First-principles data

InAl₂GaO₆ (indium aluminum gallium oxide) (R3), +2% biaxial strain in the (0001) plane / DFT (PBE) / cell length a 5.171 Å / lattice constant c 13.33 Å / theoretical density 5.400 g/cm3 / mean nearest-neighbour distance 1.949 Å / shortest O–neighbor distance in the first coordination shell 1.910 Å / longest O bond length in the first coordination shell 2.117 Å
Hf₃Al₃C₅ (hafnium aluminum carbide) (P6₃/mmc), -0.5% biaxial strain in the (0001) plane / DFT (PBE) / ε_zz (z normal to the (0001) plane) 0.250 %
Ag-Cu-In compound AgCuIn (P3m1) / DFT (PBEsol) / enthalpy of formation 0.13 eV per atom
Al₃PAsSb (P3m1) / PET-OMAD-S (machine-learned potential) / frequency of the lowest Γ-point optical mode (negative values denote imaginary frequencies) 53.82 cm^-1
wurtzite indium(III) phosphide / DFT (r2SCAN) / calculated band gap 1.11 eV [measured: InP (P63mc): band gap 1.42 eV (nanostructure, 300 K, photoluminescence)]
GdCr₆Ge₆ (gadolinium chromium germanide) (P6/mmm) / PBE+U / total magnetic moment per atom 0.47 μB per atom
chalcopyrite silver thiogallate (I4̄2d) / hybrid DFT (HSE06) / calculated band gap 2.18 eV [measured: band gap 2.73 eV (chalcopyrite, 300 K)]
NbTi₃O₈ (niobium titanium oxide) (C2/m) / DFT (PBE) / maximum spin magnetic moment on a single atom 0.124 Bohr magnetons
HfGeO4 (I-4m2) / DFT (r2SCAN) (remark: doubtful: it includes the strain energy of another functional's geometry) / enthalpy of formation -2.67 eV per atom
Bi₂ScIn₃Sb₂Te₁₂, two-dimensional crystal, +3% biaxial strain in its plane / RPBE / ionization energy 5.19 eV
antiperovskite MgCNi₃, -0.8% biaxial strain in the (001) plane / SCAN / near-Fermi-level density of states (DOS, window half-width ≈ 0.2 eV) 0.838 states/eV per atom
Ba₂ScTaO₆ (barium scandium tantalum oxide) (P4/mmm) / DFT (r2SCAN) (remark: without LO-TO splitting) / ω_max(Γ) 757 cm^-1
BaCdAs2O7 (P-1) / DFT (PBE) / calculated band gap 2.66 eV
Ag3In3Sn2 (Pmm2) / PET-OMAD-S (machine-learned potential) / enthalpy of formation 0.06 eV per atom
HfTa₃Si₄ (hafnium tantalum silicide) (Pmm2) / PET-OMat-S (machine-learned potential) / volume 16.6 Å³ per atom
NiMn (Amm2), at 5 GPa / DFT (PBE) / total magnetic moment per atom 0.00 μB per atom
Ge₃C (P3m1) / DFT (PBE) / near-Fermi-level density of states (DOS, window half-width ≈ 0.2 eV) 0.273 states/eV per atom
ordered Si₀.₅Ge₀.₂₅Sn₀.₂₅ (P3m1), +0.8% biaxial strain in the (11-20) plane / SevenNet-l3i5 (machine-learned potential) / elastic strain energy 1.072 meV/atom / direction-averaged in-plane stress σ_ip (positive for tension) 0.864 GPa
RbK₅Cl₆ (rubidium potassium chloride) (C2/m), +1.5% biaxial strain in the (100) plane / PET-MAD-S 1.6 (machine-learned potential) / volume 32.4 Å³ per atom
Sc₈P₃I₃ (C2/m) / DFT (PBE) / volume 23.8 Å³ per atom
ordered Sn₀.₁₂₅Ge₀.₈₇₅ (R3), +2.4% biaxial strain in the (0001) plane / PET-MAD-S 1.6 (machine-learned potential) / elastic strain energy 6.795 meV/atom / direction-averaged in-plane stress σ_ip (positive for tension) 2.105 GPa
bismuth thiophosphate (Cmcm) / DFT-LDA (remark: doubtful) / m_e* 0.59 m0
Fe3Co (Pm-3m) / revPBE (remark: doubtful) / mean carrier speed at the Fermi energy 2.292 10⁵ m/s
H2ZrTeO6 (R-3), at 16 GPa / PET-MAD-S 1.6 (machine-learned potential) / volume 8.6 Å³ per atom